PBE run on MgZnO2 (space group P3m1), (11-20) surface, 8.2 Å film finished: electron affinity = 3.67 eV
AM05 run on ordered Mg0.25Zn0.75O (space group Amm2), manganese substitutional on zinc (Mn_Zn) (site 1 of 2), 1 in every 12 substituted (remark: doubtful: it includes the strain energy of another functional's geometry) finished: substitution energy = 0.61 eV
PBE run on Au, thin film exposing the (111) face, ca. 12 Å thick, outermost gold exchanged for platinum finished: work function = 5.97 eV
revPBE run on WZrSi2, (010) film, about 10 Å thick (on the ordered crystal's own axes) finished: work function = 3.06 eV
PBE run on Sc2InN3 (space group Immm) finished: lattice constant a = 3.251 Å, lattice constant b = 4.584 Å, lattice constant c = 9.680 Å, density = 5.681 g/cm³, mean distance to the nearest neighbour = 2.245 Å, shortest distance between two atoms = 2.221 Å
PBEsol run on Zr2Ti2CrN5 (space group Immm) finished: net magnetic moment = 0.27 μB per atom
PBE+D3(BJ) run on LiOH (space group P4/nmm), 2D sheet, 1-layer finished: electron affinity = 1.16 eV
MS2 run on GaInAsSb(11-20) surface (space group P3m1), 4.4 Å thick film (remark: doubtful: it includes the strain energy of another functional's geometry) finished: surface energy = 0.43 J/m²
PBE run on VSi2, thin film exposing the (0001) face, roughly 8 angstroms thick (remark: doubtful) finished: computed band gap = 0.00 eV
HSE06@PBE run on LiInO2 (space group I41/amd) finished: computed band gap = 3.12 eV [measured: band gap 4.0 eV (tetragonal, powder, UV-vis diffuse reflectance)]
r2SCAN run on Sc2InAl2N5 (space group Cm), neutral In-on-Al antisite (6-fold site), 30-atom cell, from the pure elements (remark: doubtful: it includes the strain energy of another functional's geometry) finished: formation energy = 2.98 eV
r2SCAN run on CsLaS2 (space group R-3m) finished: volume = 32.9 Å³ per atom
rSCAN run on o-HfO2(100) surface (space group Pca2_1), 7.8 Å thick film (remark: doubtful: it includes the strain energy of another functional's geometry) finished: surface energy = 1.56 J/m²
SevenNet-l3i5+D3(BJ) (machine-learned potential) run on beta-GaS (space group P6_3/mmc), neutral gallium vacancy (V_Ga), gallium-rich, 32 atoms/cell finished: formation energy = 2.93 eV
PBE run on LiLa2RuO6 (space group P21/c) (remark: not the ground state) finished: largest spin moment on one atom = 1.476 μB [measured: ordered moment 2.2 μB (powder, for Ru, neutron diffraction)]
PBEsol run on 1T-PtSSe, 2D sheet, 1-layer finished: computed smallest direct gap = 1.617 eV